the Sr-Ca-Mg compound SrCa2Mg2 [#11] was studied in DFT (r2SCAN), where its volume per atom equals 36.0 Å3/atom.
Ag4Te2Se [#12] was studied in DFT (r2SCAN), where its volume per atom equals 24.2 Å3/atom.
Within r2SCAN+rVV10, barium gallium iodide (Ba3GaI2) [#12] is found to have a volume per atom of 43.7 Å3/atom.
Ag8Se6S [Pm-3] was studied in r2SCAN+rVV10, where its volume per atom equals 24.0 Å3/atom.
Mg4Rh2PtAu [R-3m] was studied in DFT (r2SCAN), where its volume per atom equals 15.3 Å3/atom.
Within DFT (r2SCAN), copper iron zirconium sulfide (Cu2FeZr3S8) [#166] is found to have a volume per atom of 19.8 Å3/atom.
Bi3O4Cl [#123] was studied in DFT (r2SCAN), where its volume per atom equals 17.5 Å3/atom. In the lab, Bi3O4Cl (C2/c) shows a volume of 18.66 Å³/atom (293 K, diffraction).
Within DFT (r2SCAN), the Ti-Rh-Pd compound Ti8RhPd3 [#123] is found to have a volume per atom of 15.8 Å3/atom.
sodium plutonium oxide (Na6PuO6) [#148] was studied in DFT (r2SCAN), where its volume per atom equals 13.8 Å3/atom.
Within DFT (r2SCAN), FrKAu2 [Amm2] is found to have a volume per atom of 37.6 Å3/atom.
CuAg2Zn9 [P-1] was studied in DFT (r2SCAN), where its volume per atom equals 14.9 Å3/atom.
Within DFT (r2SCAN), LiSmGe2 [Pnma] is found to have a volume per atom of 20.1 Å3/atom. Experimentally, it has a volume of 19.92 Å³/atom (200 K, diffraction).
La4Sb2PTe [#10] was studied in r2SCAN+rVV10, where its volume per atom equals 32.6 Å3/atom.
Within DFT (r2SCAN), tantalum niobium carbide (Ta2Nb3C4) [#12] is found to have a volume per atom of 12.2 Å3/atom.
Within DFT (r2SCAN), the Ca-Cu-In compound CaCu5In [#119] is found to have a volume per atom of 15.6 Å3/atom.
the Li-Ga compound LiGa [#227] was studied in DFT (r2SCAN), where its volume per atom equals 14.7 Å3/atom. In the lab, LiGa (Fd-3m) shows a volume of 14.67 Å³/atom (diffraction).
Within r2SCAN+U, bismuth gold plutonium oxide (Bi2AuPuO8) [#2] is found to have a volume per atom of 14.8 Å3/atom.
the La-Ni-Zn compound La4NiZn3 [#123] was studied in DFT (r2SCAN), where its volume per atom equals 25.3 Å3/atom.
the Pt-Ag-Au compound PtAg6Au5 [#71] was studied in DFT (r2SCAN), where its volume per atom equals 17.1 Å3/atom.
lithium silver chloride (Li4AgCl6) [#9] was studied in DFT (r2SCAN), where its volume per atom equals 21.4 Å3/atom.
Within DFT (r2SCAN), Hf2Ga [I4/mcm] is found to have a volume per atom of 19.6 Å3/atom. As measured, it has a volume of 19.74 Å³/atom (diffraction).
potassium yttrium neptunium selenide (K2Y2NpSe6) [#12] was studied in r2SCAN+rVV10, where its volume per atom equals 31.0 Å3/atom.
Within r2SCAN+rVV10, the Cs-K-Tl-Bi compound CsKTlBi [#216] is found to have a volume per atom of 38.0 Å3/atom.
Within DFT (r2SCAN), Ba2Sr6Pd [Fm-3m] is found to have a volume per atom of 52.9 Å3/atom.
Within DFT (r2SCAN), the Nb-W-Au compound Nb2WAu [#65] is found to have a volume per atom of 17.1 Å3/atom.
Within r2SCAN+U+rVV10, potassium silver cobalt chloride (KAgCoCl6) [#5] is found to have a volume per atom of 26.4 Å3/atom.
SiAsCl [#160] was studied in r2SCAN+rVV10, where its volume per atom equals 24.6 Å3/atom.
Cu3Zn3Te2O12 [#199] was studied in DFT (r2SCAN), where its volume per atom equals 11.0 Å3/atom.
Within DFT (r2SCAN), the Mg-Ag-Ga compound MgAg6Ga [#123] is found to have a volume per atom of 17.2 Å3/atom.
Within DFT (r2SCAN), the Zr-Cu-In compound Zr2Cu2In [#136] is found to have a volume per atom of 17.8 Å3/atom.
Within DFT (r2SCAN), the Ti-Rh-Sn compound Ti2Rh3Sn [#164] is found to have a volume per atom of 15.6 Å3/atom.
Na2MnGeS4 [#82] was studied in DFT (r2SCAN), where its volume per atom equals 23.6 Å3/atom.